SrNbS3 [Pm-3m, #221] by r2SCAN → volume 22.6 Å³ per atom
CoRuAgCu [Pmm2, #25] by HSE12s (remark: doubtful: it relaxed to a cell whose proportions differ from the given one's by over 8%) → calculated band gap 0.00 eV
TaNb2Mo3 [P2/m, #10] by PET-MAD-S 1.6 (machine-learned potential) → bulk modulus 152 GPa
BaCu3O4 [Cmmm, #65] by r2SCAN → lattice constant a 5.518 Å, lattice constant b 10.99 Å, lattice constant c 3.945 Å, density 5.440 g/cm³, mean distance to the nearest neighbour 2.032 Å, shortest distance from Cu to its first shell of neighbours 1.919 Å [observed: a = 5.5, b = 10.98 Å (X-ray diffraction, on the paper's own axes)]
SiPb [I-4m2, #119] by PET-OMat-S (machine-learned potential) → volume 24.5 Å³ per atom
Ag3Al5 [Pmmm, #47], on the lattice of Ag3Sn5 by PBEsol → density of states within about 0.2 eV of the Fermi level 0.447 states/eV per atom
C8H6N2O2Te4 [P-1, #2], -3% biaxial strain in the (010) plane by HSEsol → calculated band gap 0.00 eV
AuCu2Al [P21/m, #11] by EAM (force field) → volume 14.6 Å³ per atom
SrMg3Ge8O20 [Pm] by r2SCAN → onset of strong absorption (10 per μm) 4.947 eV, reflectance at 589 nm 9.848 %, refractive index at 589 nm 1.915, extinction coefficient at 589 nm 0.000, refractive index at 193 nm 2.109, extinction coefficient at 193 nm 0.376
Co2O [Pnnm, #58] by MS0 (remark: doubtful: the cell isn't fully relaxed) → energy of formation -0.39 eV per atom
SmInTe2 [R-3m, #166] by PBEsol → density of states within about 0.2 eV of the Fermi level 2.922 states/eV per atom, mean Fermi velocity 0.782 10⁵ m/s, spin polarisation near the Fermi level 84.05 %, largest spin moment on one atom 5.395 μB
Mg2Zn3Te2O3 [P1, #1] by PBEsol → hole mass (harmonic mean over directions) 1.144 m_e
S (elemental sulfur) [P21/c, #14], -1.2% uniaxial strain along [001] by HSE06+D3 → lattice constant a 10.79 Å, lattice constant b 7.479 Å, lattice constant c 16.07 Å, density 1.912 g/cm³, mean distance to the nearest neighbour 2.034 Å, shortest distance from S to its first shell of neighbours 2.031 Å [observed: unstrained S (octahedral (orthorhombic), Fddd): density = 2.07 g/cm³ (273 K)]
Na2Mn3Cl8 [R-3m, #166], spins parallel by PBEsol+SOC → net moment 1.15 μB per atom
FeCo3Pd [Imm2, #44] by SCAN+rVV10 → net moment 1.74 μB per atom
V2Se3Te [P-6m2, #187] by r2SCAN+rVV10 → density 5.870 g/cm³, mean distance to the nearest neighbour 2.552 Å, lattice constant a 3.403 Å, lattice constant c 26.31 Å, mean distance from the V site to its 6 nearest neighbours 2.552 Å